{"compound": "TiWO₄", "space_group": "Pmma, no. 51", "system": "(100)-oriented surface, 5.9 Å film", "method": "r²SCAN", "γ_surf [J m-2]": 1.10}
{"compound": "CuAuZr₂Hf₂", "space_group": "C2/m, no. 12", "method": "GGA-PBEsol", "V/N [Å³ per atom]": 19.4}
{"compound": "Cu3Au-type Zn₃Ti", "system": "(111)-oriented surface, 11.1 Å film", "method": "GGA-PBEsol", "⟨d_NN⟩ [Å]": 2.677, "geometric slab thickness excluding atomic radii [Å]": 8.846, "separation of the closest pair of atoms [Å]": 2.631}
{"compound": "Ga₂PSb", "space_group": "R3m, no. 160", "system": "(112̄0)-oriented surface, 6.2 Å film", "method": "r2SCAN+D3(BJ)-ATM", "calculated energy band gap [eV]": 0.32}
{"compound": "InVO3", "space_group": "R-3", "method": "GGA-PBEsol", "V/N [Å³ per atom]": 24.0}
{"compound": "PdCuSn2", "space_group": "R3", "method": "PET-MAD-S 1.6 (machine-learned potential)", "elastic constant C44 [GPa]": 48.47, "highest phonon frequency at q = 0 for the cell used in the calculation [1/cm]": 219.6, "isotropic Poisson ratio (VRH)": 0.377}
{"compound": "wolframite-type scandium tantalate", "system": "(010)-oriented surface, 11.3 Å film", "method": "GGA-PBEsol", "ionization potential [eV]": 7.04}
{"compound": "Al₂Zn₃Pt₃", "space_group": "Pm, no. 6", "system": "neutral Pt-on-Al antisite defect (13-fold site), 32-atom cell", "method": "r²SCAN", "electronic density of states near the Fermi level (within about 0.4 eV) [states/eV per atom]": 0.297}
{"compound": "TlAgSe", "space_group": "Pnma, no. 62", "measured": "volume 25.11 Å³/atom (diffraction)", "method": "GGA-PBEsol", "V/N [Å³ per atom]": 23.4}
{"compound": "Cs₂Se₃", "space_group": "Cmc2₁, no. 36", "system": "(100)-oriented surface, 12.2 Å film", "method": "GGA-PBE", "⟨d_NN⟩ [Å]": 2.876, "geometric slab thickness excluding atomic radii [Å]": 11.63, "separation of the closest pair of atoms [Å]": 2.372}
{"compound": "HfSSe", "space_group": "P3m1", "system": "sheet, 3 layers", "method": "HSE06@PBE", "EA [eV]": 4.73}
{"compound": "Ge₂SSe", "system": "neutral Se-on-Ge antisite defect (next to 2 S and 1 Se) in a sheet, 32-atom cell", "method": "GGA-PBEsol", "remark": "doubtful", "EA [eV]": 3.89}
{"compound": "Hf₃SSe₃Te₂", "space_group": "Cm, no. 8", "system": "2D form, 1 layer", "method": "DFT-LDA", "vacuum work function [eV]": 5.28}
{"compound": "AgTi₃", "space_group": "P6₃/mmc, no. 194", "system": "(0001)-oriented surface, 9.6 Å film", "method": "GGA-PBEsol", "vacuum work function [eV]": 4.34}
{"compound": "ZnMg₃O₄", "space_group": "Cmmm, no. 65", "method": "HSE06@PBE", "calculated largest eigenvalue gap in the neighborhood of the Fermi level [eV]": 5.327, "calculated E_gap (HOMO-LUMO) [eV]": 5.327}
{"compound": "orthorhombic AgCsCl₂", "system": "(001)-oriented surface, 8.7 Å film", "method": "RPBE+D3(BJ)", "EA [eV]": 2.50}
{"compound": "ReWO₆", "space_group": "Cmmm, no. 65", "system": "neutral vacant O site (site 2 of 6), 24-atom cell, from the pure elements", "method": "GGA-PBEsol", "E_form [eV]": 4.13}
{"compound": "ZnSnPAs", "space_group": "R3m", "method": "GGA-PBEsol", "remark": "doubtful: it includes the strain energy of another functional's geometry", "formation energy [eV/atom]": -0.09}
{"compound": "Al5P2As3", "space_group": "Imm2", "method": "HSE06@PBE", "calculated energy band gap [eV]": 2.08}
{"compound": "ScYLa₂O₆", "space_group": "Cm, no. 8", "system": "(010)-oriented surface, 3.7 Å film", "method": "HSE", "calculated lowest direct band-gap energy E_dir [eV]": 4.404}
{"compound": "Ti₂ZrHfO₈", "space_group": "P1̄, no. 2", "method": "GGA-PBEsol", "V/N [Å³ per atom]": 11.4}
{"compound": "Sn2GeSiO8", "space_group": "Cmm2", "system": "Bi substituting for Sn (site 2 of 2), 1 in 4", "method": "DFT-LDA", "calculated E_gap (HOMO-LUMO) [eV]": 0.000}
{"compound": "PtMg₂Si", "space_group": "P6₃/mmc, no. 194", "system": "(101̄0)-oriented surface, 11.0 Å film", "method": "PET-OMat-S (machine-learned potential)", "γ_surf [J m-2]": 1.35}
{"compound": "W3S5Te", "space_group": "Cm", "system": "sheet, 2 layers", "method": "HSE06@PBE", "calculated energy band gap [eV]": 1.45}